Computed values

Within r2SCAN+D3(BJ), Se2S (P21) (remark: doubtful) is found to have an electron effective mass of 0.47 m_e.
Ni3AgCu2 (P3m1) was studied in MACE-MPA-0 (machine-learned potential), where its elastic constant C44 equals 52.38 GPa, its Poisson's ratio (Hill) equals 0.321, its longitudinal sound velocity vl (polycrystalline) equals 5.035 km/s, its polycrystalline transverse sound velocity equals 2.588 km/s and its Debye temperature from elastic constants equals 371.6 K.
Within rMS-RPBEl, YNi2P2 (P4/nmm) is found to have an atomic volume of 14.2 Å³/atom.
Within DFT-LDA, Pd3Cd (Pm-3m) is found to have an electronic density of states near the Fermi level (within about 0.2 eV) of 0.905 states/eV per atom.
Hf2ZrSiSe8 (P-42m) was studied in GAM, where its electron effective mass equals 0.21 m_e.
HfZrSnS3Se3 (Cm) (on the lattice of HfZrTiS3Se3) was studied in r2SCAN+D3(BJ), where its median ħω of optical transitions equals 4.189 eV.
C7H5N (Pc) was studied in HSE06+D3, where its theoretical bandgap energy equals 4.63 eV.
Within r2SCAN meta-GGA, CeMnCuGe2 (I-4m2) (remark: doubtful: the cell isn't fully relaxed) is found to have an atomic volume of 18.4 Å³/atom.
MnFe3Ni12 (P4/mmm) (+1% uniaxial strain along [110]) was studied in CHGNet 0.3.0 (machine-learned potential), where its atomic volume equals 11.0 Å³/atom.
Within WC, ScHfSn (P4/nmm) is found to have an electronic density of states near the Fermi level (within about 0.2 eV) of 0.671 states/eV per atom.
ZnAs2 (P-3m1) was studied in HSE06 hybrid DFT, where its electronic density of states near the Fermi level (within about 0.2 eV) equals 0.303 states/eV per atom and its mean Fermi speed equals 10.42 10⁵ m/s.
Within DFT (PBEsol), BeLi2F4 (I-42m) is found to have an atomic volume of 10.4 Å³/atom. When BeLi2F4 (R-3) is measured, the volume is 10.82 Å³/atom (diffraction).